{"compound": "CaBO2(OH)", "space_group": "P21/c", "system": "at 300 K", "method": "DFT (r2SCAN)", "lattice thermal conductivity [W/(m·K)]": 5.4, "isotopically pure lattice thermal conductivity [W/(m·K)]": 5.5, "κph with boundary scattering for 100 nm grains [W/(m·K)]": 4.2, "lattice component of thermal diffusivity [mm²/s]": 2.4, "CV/V [MJ/(m³ K)]": 2.22, "anharmonic phonon line width in % of frequency (heat-capacity-weighted average)": 2.0}
{"compound": "La2Co2AlC", "space_group": "Immm", "method": "DFT (r2SCAN)", "root-mean-square displacement of lanthanum atoms along a at 298 K [Å]": 0.092, "b-axis RMS displacement of La at 298 K [Å]": 0.100, "√⟨u_c²⟩ of La at 298 K [Å]": 0.095, "root-mean-square displacement of cobalt atoms along a at 298 K [Å]": 0.084, "b-axis RMS displacement of Co at 298 K [Å]": 0.081, "√⟨u_c²⟩ of Co at 298 K [Å]": 0.113}
{"compound": "rutile (titanium(IV) oxide)", "system": "XPS Ti 2p signal, reference: titanium, in space group 194", "method": "DFT (r2SCAN)", "core-level-to-VBM binding energy difference [eV]": 455.82, "XPS chemical shift [eV]": 2.02, "initial-state contribution to the core-level shift [eV]": 0.38, "final-state relaxation component of ΔBE [eV]": 1.64}
{"compound": "GeS4Tl4", "space_group": "Cc", "method": "r²SCAN+rVV10 and r²SCAN", "position of the strongest infrared absorption band [1/cm]": 199, "infrared intensity IIR of the strongest IR-active phonon [km/mol]": 376, "total infrared intensity [km/mol]": 3403, "highest longitudinal-optic (LO) polar mode frequency [1/cm]": 391}
{"compound": "CN3Ti4", "space_group": "Pm-3m", "method": "DFT (r2SCAN)", "energy below which phonons contribute half of the electrical resistivity at 77 K [meV]": 23}
{"compound": "YTiO3", "space_group": "Cc", "method": "r²SCAN+U", "remark": "without LO-TO splitting", "maximum zone-center phonon frequency (no LO-TO splitting) [1/cm]": 730, "experiment": "YTiO3 (Pnma): highest zone-centre phonon 650 cm⁻¹ (single crystal, 80 K, polarized Raman scattering)"}
{"compound": "Al8O14Si", "space_group": "Pmc2_1", "method": "DFT (r2SCAN)", "max. thickness-shear k² [%]": 0.7, "largest thin-film piezoelectric coefficient e31,f [C/m²]": 0.16, "maximum thin-film energy harvesting figure of merit [GPa]": 0.48}
{"compound": "Cu2LaO2ScSe2", "space_group": "P4mm", "method": "DFT (r2SCAN)", "Fröhlich polaron constant α of conduction electrons": 2.33, "electron-polaron binding energy Eb [meV]": 73, "effective mass of the electron polaron [mₑ]": 1.8, "dimensionless Fröhlich hole–phonon coupling constant": 2.10, "binding energy E_pol of a hole polaron [meV]": 66, "polaronic hole mass [mₑ]": 1.2}
{"compound": "C4MgO12Zn3", "space_group": "R-3", "method": "DFT (r2SCAN)", "√⟨u_c²⟩ of Mg at 298 K [Å]": 0.079, "rms thermal displacement of Mg atoms normal to the c axis at 298 K [Å]": 0.074, "√⟨u_c²⟩ of Zn at 298 K [Å]": 0.084, "rms thermal displacement of Zn atoms normal to the c axis at 298 K [Å]": 0.078, "√⟨u_c²⟩ of C at 298 K [Å]": 0.076, "rms thermal displacement of C atoms normal to the c axis at 298 K [Å]": 0.068}
{"compound": "W3MoTe2Se6", "space_group": "P-6m2", "method": "r²SCAN and r²SCAN+rVV10", "highest longitudinal-optic (LO) polar mode frequency [1/cm]": 305}
{"compound": "AuCuNiZn", "space_group": "Pmmm", "method": "PBEsol + SOC", "phonon cutoff energy [meV]": 30}
{"compound": "GaIrS2Sn", "space_group": "Cm", "method": "DFT (r2SCAN)", "44 component of the elastic stiffness tensor in Voigt notation [GPa]": 58.9, "55 component of the elastic stiffness tensor in Voigt notation [GPa]": 84.6, "66 component of the elastic stiffness tensor in Voigt notation [GPa]": 49.1, "15 component of the elastic stiffness tensor in Voigt notation [GPa]": 18.5, "25 component of the elastic stiffness tensor in Voigt notation [GPa]": -29.4, "35 component of the elastic stiffness tensor in Voigt notation [GPa]": 21.2}